DFT results

Calculations on RaZr4S8 (radium zirconium sulfide) [P2/m, monoclinic] with DFT (r2SCAN) yield an average volume per atom of 28.0 Å³/atom.
Calculations on BaPtH4 (barium platinum hydride) [C2/c, monoclinic] with r²SCAN+rVV10 yield an average volume per atom of 13.8 Å³/atom.
With DFT (r2SCAN), we obtain for Sc2AsSe [P63/mmc] an average volume per atom of 20.6 Å³/atom.
Calculations on the Dy-Pt-Ga compound DyPt3Ga2 [P6_3/mmc, hexagonal] with DFT (r2SCAN) yield an average volume per atom of 17.1 Å³/atom.
With DFT (r2SCAN), we obtain for LaZnGeH [P3m1, trigonal] an average volume per atom of 17.5 Å³/atom.
With optB86b-vdW, we obtain for LiOs2O2Br4 [Cm, monoclinic] an average volume per atom of 19.9 Å³/atom.
With r²SCAN+rVV10, we obtain for Pb2HgO3 [C2/c] an average volume per atom of 19.8 Å³/atom.
With DFT (r2SCAN), we obtain for YAsS [C2/m] an average volume per atom of 20.8 Å³/atom.
With r²SCAN+rVV10, we obtain for ZrICl [P3m1] an average volume per atom of 26.1 Å³/atom.
With DFT (r2SCAN), we obtain for MoAl3B8 [Fmmm] an average volume per atom of 8.5 Å³/atom.
Calculations on Ba4OCl6 [P63mc] with r²SCAN+rVV10 yield an average volume per atom of 29.3 Å³/atom. When it is measured, the volume is 29.31 Å³/atom (diffraction).
With optB86b-vdW, we obtain for double perovskite Cs2AgAuCl6 [I4/mmm, tetragonal] an average volume per atom of 28.9 Å³/atom. Measurements on it find a volume of 29.98 Å³/atom (diffraction).
With r²SCAN+rVV10, we obtain for CsSbB6O12 [R3, rhombohedral] an average volume per atom of 13.5 Å³/atom.
Calculations on HfGeTe [P4/nmm, tetragonal] with r²SCAN+D4 yield an average volume per atom of 23.2 Å³/atom. In experiments on HfGeTe (P4/nmm), the volume is 21.22 Å³/atom (diffraction).
Calculations on Rh2B3 [P63/mmc] with DFT (r2SCAN) yield an average volume per atom of 9.7 Å³/atom.
With DFT (r2SCAN), we obtain for Sc2TaMoC4 [R-3m] an average volume per atom of 11.4 Å³/atom.
Calculations on Ti6C3O4 [R-3m] with DFT (r2SCAN) yield an average volume per atom of 10.5 Å³/atom.
Calculations on WBe2B2 (tungsten beryllium boride) [P-3m1, trigonal] with DFT (r2SCAN) yield an average volume per atom of 9.1 Å³/atom.
With DFT (r2SCAN), we obtain for Ba2HfGeO6 [Fm-3m, cubic] an average volume per atom of 13.1 Å³/atom.
Calculations on NbAsSe [Immm, orthorhombic] with DFT (r2SCAN) yield an average volume per atom of 19.0 Å³/atom.
Calculations on SrAlTcO6 (strontium aluminum technetium oxide) [F-43m, cubic] with DFT-PBEsol yield an average volume per atom of 11.8 Å³/atom.
Calculations on 6H-PbI2 [P3m1] with r²SCAN+rVV10 yield an average volume per atom of 42.4 Å³/atom. Experiment gives it a volume of 41.84 Å³/atom (diffraction).
Calculations on Sr2PtBr2 (strontium platinum bromide) [R-3m, rhombohedral] with rev-vdW-DF2 yield an average volume per atom of 33.1 Å³/atom.
With hybrid DFT (HSE06), we obtain for rutile-type CoF2 an average volume per atom of 11.8 Å³/atom. When it is measured, the volume is 11.69 Å³/atom (diffraction).
Calculations on the Li-La-Rh compound LiLa2Rh [Fm-3m, cubic] with r²SCAN+rVV10 yield an average volume per atom of 24.2 Å³/atom.
Calculations on CuSbTe2 [P63mc] with hybrid DFT (HSE06) yield an average volume per atom of 28.4 Å³/atom.
Calculations on IrSbS [Pmn2_1, orthorhombic] with r²SCAN+rVV10 yield an average volume per atom of 19.2 Å³/atom. Measurements on IrSbS (Pca21) find a volume of 18.23 Å³/atom (diffraction).
Calculations on SrSnO3 [R-3] with hybrid DFT (HSE06) yield an average volume per atom of 14.7 Å³/atom. When SrSnO3 (Pnma) is measured, the volume is 13.13 Å³/atom (diffraction).
With r²SCAN+D4, we obtain for high-temperature monoclinic BiPO4 an average volume per atom of 13.3 Å³/atom. Experiment gives it a volume of 13.44 Å³/atom (diffraction).
Calculations on KCuS (potassium copper sulfide) [Pnma, orthorhombic] with r²SCAN+rVV10 yield an average volume per atom of 28.5 Å³/atom.
Calculations on PtTl [P6/mmm] with r²SCAN+rVV10 yield an average volume per atom of 21.5 Å³/atom.
Calculations on the Ni-Al compound Ni2Al [P-3m1, trigonal] with DFT (r2SCAN) yield an average volume per atom of 11.3 Å³/atom.